Pb5SnSe3Te3 in P3m1 | PET-MAD-S 1.6 (machine-learned potential) (remark: without LO-TO splitting) | highest optical phonon frequency at Γ 151 cm^-1
V3Te in Pm-3m, cubic | PBEsol (remark: without LO-TO splitting) | highest optical phonon frequency at Γ 281 cm^-1
Au2InAlS2Se2 in C2 | PET-OMat-S (machine-learned potential) (remark: without LO-TO splitting) | highest optical phonon frequency at Γ 448 cm^-1
MoW2Ta3 in P4/mmm, tetragonal | EAM (force field) (remark: without LO-TO splitting) | highest optical phonon frequency at Γ 203 cm^-1
SeO2 in P42/mbc, -1% biaxial strain in the (001) plane | HSE06+D3(BJ) (remark: without LO-TO splitting) | highest optical phonon frequency at Γ 973 cm^-1
MnPd2PtO6 in Cmmm, +0.75% biaxial strain in the (001) plane | PBEsol (remark: doubtful; without LO-TO splitting) | highest optical phonon frequency at Γ 723 cm^-1
Ga3AlSe6 in P1, triclinic, at the lattice parameters of AlGa3S6 | PBEsol (remark: without LO-TO splitting) | highest optical phonon frequency at Γ 421 cm^-1
La3As2Bi in P-3m1, trigonal, at the lattice parameters of Y3As2Bi | PBEsol (remark: without LO-TO splitting) | highest optical phonon frequency at Γ 207 cm^-1
antiperovskite InSc3N in Pm-3m, cubic, -2.4% strain applied along the [110] axis | r2SCAN (remark: without LO-TO splitting) | highest optical phonon frequency at Γ 503 cm^-1
La3SbTe2 in Immm | PBEsol (remark: without LO-TO splitting) | highest optical phonon frequency at Γ 155 cm^-1
chalcopyrite CuBSe2 in I-42d, tetragonal, (100) biaxial strain, ε = -4.5% | PET-OMat-S (machine-learned potential) (remark: without LO-TO splitting) | highest optical phonon frequency at Γ 604 cm^-1
Ge5C in P21, monoclinic, +4.5% strain applied along the [010] axis | PET-MAD-S 1.6 (machine-learned potential) (remark: without LO-TO splitting) | highest optical phonon frequency at Γ 548 cm^-1
AlInN2 in P3m1, trigonal, under 4 GPa pressure | r2SCAN (remark: without LO-TO splitting) | highest optical phonon frequency at Γ 750 cm^-1
Sc2N in P-3m1, trigonal | PBEsol (remark: without LO-TO splitting) | highest optical phonon frequency at Γ 471 cm^-1
Pb3Mg2BaS6 in C2/m, monoclinic | MACE-MPA-0+D3(BJ) (machine-learned potential) (remark: without LO-TO splitting) | highest optical phonon frequency at Γ 271 cm^-1
V2Ti in Fd-3m, cubic | r2SCAN (remark: without LO-TO splitting) | highest optical phonon frequency at Γ 310 cm^-1
Ga7InSe6S2 in P3m1, trigonal, under 2 GPa pressure | PET-OMAD-S+D3(BJ) (machine-learned potential) (remark: without LO-TO splitting) | highest optical phonon frequency at Γ 336 cm^-1
B11 AgTi | EAM (force field) (remark: without LO-TO splitting) | highest optical phonon frequency at Γ 258 cm^-1
ZnNiCoMn in F-43m, cubic | r2SCAN (remark: without LO-TO splitting) | highest optical phonon frequency at Γ 273 cm^-1
Ga2AlNAs2 in Imm2, orthorhombic, +0.75% strain applied along the [100] axis | r2SCAN (remark: without LO-TO splitting) | highest optical phonon frequency at Γ 469 cm^-1
CdLiKSe2 in P3m1, trigonal | PBEsol (remark: without LO-TO splitting) | highest optical phonon frequency at Γ 315 cm^-1
LiNaKP in R3m, rhombohedral | PBEsol (remark: without LO-TO splitting) | highest optical phonon frequency at Γ 339 cm^-1
In4As3Sb in R3m, rhombohedral | PBEsol (remark: without LO-TO splitting) | highest optical phonon frequency at Γ 213 cm^-1
PtRuSc2 in P4/mmm, tetragonal, (100) biaxial strain, ε = +3% | SOGGA (remark: without LO-TO splitting) | highest optical phonon frequency at Γ 311 cm^-1
AlIn3N3Sb in Cm, monoclinic | HSE06 (remark: without LO-TO splitting) | highest optical phonon frequency at Γ 630 cm^-1
AlIn5P4Sb2 in P3m1, trigonal, +1.5% strain applied along the [1-100] axis | GAM (remark: without LO-TO splitting) | highest optical phonon frequency at Γ 412 cm^-1
AlIr4Ti5 in P4/mmm, tetragonal | MACE-MPA-0 (machine-learned potential) (remark: without LO-TO splitting) | highest optical phonon frequency at Γ 318 cm^-1
MoWNbTa in I4/mmm, tetragonal, (001) biaxial strain, ε_∥ = -1.5%, ε_⊥ = 0 | r2SCAN (remark: without LO-TO splitting) | highest optical phonon frequency at Γ 261 cm^-1
InGa2Al2P5 in I-4m2 | PET-MAD-S 1.6 (machine-learned potential) (remark: without LO-TO splitting) | highest optical phonon frequency at Γ 456 cm^-1
Al2Ga2N3As in P3m1, trigonal | r2SCAN (remark: without LO-TO splitting) | highest optical phonon frequency at Γ 704 cm^-1
WNa2O4 in I-42m, tetragonal | PBEsol (remark: without LO-TO splitting) | highest optical phonon frequency at Γ 923 cm^-1; vs experiment: WNa2O4 (cubic spinel, Fd-3m): highest zone-centre phonon = 925 cm⁻¹ (powder, 300 K, Raman spectroscopy)
NbLi3O4 in I4/mmm, tetragonal, (110) biaxial strain, ε_∥ = +1.5%, ε_⊥ = 0 | r2SCAN (remark: without LO-TO splitting) | highest optical phonon frequency at Γ 694 cm^-1